{"compound": "SnCs2I6 double perovskite", "method": "r²SCAN", "min. optical phonon freq. at Γ (imag. as negative) [cm-1]": 11.99}
{"compound": "PtCo3Si8", "space_group": "Cmmm, no. 65", "system": "at 4 GPa", "method": "SCAN", "D(E) averaged from about 0.4 eV below to about 0.4 eV above EF [states/eV per atom]": 0.260}
{"compound": "PtZrS4", "space_group": "P2/m, no. 10", "system": "uniaxial [010] strain of +2%", "method": "PBE+D3(BJ)", "first-shell S bond distance (max.) [Å]": 2.565, "average transverse strain [%]": -0.640}
{"compound": "Zn5MgO6", "space_group": "Cm, no. 8", "system": "biaxial ε∥ = -2.25%, (001) plane", "method": "PBE", "effective mass of electrons [m0]": 0.19}
{"compound": "Hf3N2O3", "space_group": "Cmcm, no. 63", "system": "uniaxial [100] strain of -0.75%", "method": "PBEsol", "effective mass of electrons [m0]": 0.86}
{"compound": "ordered Sn0.3Si0.7", "space_group": "R3m, no. 160", "method": "MACE-MPA-0 (machine-learned potential)", "min. optical phonon freq. at Γ (imag. as negative) [cm-1]": 45.43}
{"compound": "ordered InSe0.5S0.5", "space_group": "Pmn2_1, no. 31", "method": "PBE", "E_form [eV per atom]": -0.49}
{"compound": "TiSi2O6", "space_group": "C222", "system": "on the lattice of GeSi2O6", "method": "PW91", "theoretical lowest direct bandgap [eV]": 4.524}
{"compound": "ScIn3O6", "space_group": "R3, no. 146", "method": "PBE", "calculated density [g/cm3]": 6.221, "mean nearest-neighbour distance [Å]": 2.127, "lattice parameter along the a axis [Å]": 5.523, "c-axis length [Å]": 14.71, "average distance from the Sc site to its 6 nearest neighbors [Å]": 2.153}
{"compound": "Cs2KFe2O4", "space_group": "Cc", "method": "PBE+U", "volume per atom [A^3/atom]": 19.2}
{"compound": "GeBi2S2Te2", "space_group": "R-3m, no. 166", "method": "r2SCAN+rVV10", "D(E) averaged from about 0.2 eV below to about 0.2 eV above EF [states/eV per atom]": 0.041}
{"compound": "TlLi2Se2", "space_group": "I4/mmm, no. 139", "method": "vdW-DF-cx", "E_form [eV per atom]": -0.80}
{"compound": "PdSn2", "space_group": "I4/mmm, no. 139", "method": "PET-OMat-S (machine-learned potential)", "remark": "doubtful: it includes the strain energy of another functional's geometry", "E_form [eV per atom]": -0.29, "experiment": "PdSn2 (I41/acd): formation enthalpy -150 kJ/mol, or -0.518 eV per atom (at 300 K, by direct drop calorimetry)"}
{"compound": "CaMg2", "space_group": "P63/mmc", "method": "PBE+D3(BJ)", "volume per atom [A^3/atom]": 27.4, "experiment": "volume 28.62 Å³/atom (diffraction)"}
{"compound": "Ga6P3AsSb2", "space_group": "Pm, no. 6", "method": "r2SCAN+rVV10", "remark": "doubtful: it includes the strain energy of another functional's geometry", "E_form [eV per atom]": -0.33}
{"compound": "ordered Zr0.75Hf0.25O2", "space_group": "Pmmm, no. 47", "method": "r²SCAN", "volume per atom [A^3/atom]": 10.9}
{"compound": "Ga2Sr", "space_group": "P6/mmm, no. 191", "system": "fixed CaGa2 cell", "method": "PBE", "theoretical energy band gap [eV]": 0.00}
{"compound": "NbW3S8", "space_group": "Pmm2", "system": "+1.2% biaxial strain in the (010) plane", "method": "LDA", "D(E) averaged from about 0.4 eV below to about 0.4 eV above EF [states/eV per atom]": 0.221}
{"compound": "Co2InSb", "space_group": "P21", "method": "r²SCAN", "magnetization M [Bohr magnetons per atom]": 0.58}
{"compound": "half-Heusler HfNiSn", "space_group": "F-43m", "system": "-1.5% uniaxial strain along [111]", "method": "PBE", "total energy per atom referenced to zero strain [meV per atom]": 2.571, "uniaxial stress σ (positive in tension) [GPa]": -2.847}
{"compound": "PdCo4Fe5", "space_group": "P4/mmm, no. 123", "method": "LDA", "volume per atom [A^3/atom]": 11.0}
{"compound": "Ta2Nb3C5", "space_group": "C2/m", "method": "r²SCAN", "D(E) averaged from about 0.2 eV below to about 0.2 eV above EF [states/eV per atom]": 0.312}
{"compound": "Al3PAs2", "space_group": "Imm2", "system": "+2% uniaxial strain along [010]", "method": "LDA", "reciprocal of the direction-averaged inverse hole effective mass [m0]": 0.269, "total energy per atom referenced to zero strain [meV per atom]": 3.076, "uniaxial stress σ (positive in tension) [GPa]": 2.273}
{"compound": "TiHfLaKO6", "space_group": "F-43m, no. 216", "system": "at 9 GPa", "method": "PBE", "theoretical energy band gap [eV]": 2.40}
{"compound": "TaW2Mo2C5", "space_group": "P3m1", "system": "at 3 GPa", "method": "r²SCAN", "D(E) averaged from about 0.2 eV below to about 0.2 eV above EF [states/eV per atom]": 0.260}
{"compound": "Bi2Te3", "system": "sheet, uniaxially strained by +3% along a shortest lattice vector", "method": "RPBE+D3", "conduction band minimum below the vacuum level [eV]": 4.42}
{"compound": "PtCo6Mn", "space_group": "P4/mmm, no. 123", "system": "uniaxial [110] strain of +2%", "method": "PET-OMat-S (machine-learned potential)", "total energy per atom referenced to zero strain [meV per atom]": 2.946, "uniaxial stress σ (positive in tension) [GPa]": 3.871}
{"compound": "Ba3SiSe", "space_group": "P3m1, no. 156", "method": "vdW-DF-cx", "reciprocal of the direction-averaged inverse hole effective mass [m0]": 0.603}
{"compound": "Co2IrTa", "space_group": "P4/mmm, no. 123", "method": "PBEsol", "min. optical phonon freq. at Γ (imag. as negative) [cm-1]": 128.7}
{"compound": "Al", "space_group": "Fm-3m", "method": "PBEsol", "D(E) averaged from about 0.2 eV below to about 0.2 eV above EF [states/eV per atom]": 0.391, "mean carrier speed at the Fermi energy [10⁵ m/s]": 14.95}
{"compound": "FeB-type HfSi", "space_group": "Pnma, no. 62", "method": "LDA", "calculated density [g/cm3]": 10.47, "mean nearest-neighbour distance [Å]": 2.552, "lattice parameter along the a axis [Å]": 6.785, "cell length b [Å]": 3.733, "c-axis length [Å]": 5.171, "average distance from the Hf site to its 7 nearest neighbors [Å]": 2.716, "experiment": "density 10.28 g/cm³ (X-ray), a = 6.889, b = 3.772, c = 5.223 Å (diffraction, on the paper's own axes)"}
{"compound": "GeTeSe4", "space_group": "Cmmm, no. 65", "system": "at 1.5 GPa", "method": "PBEsol", "volume per atom [A^3/atom]": 25.6}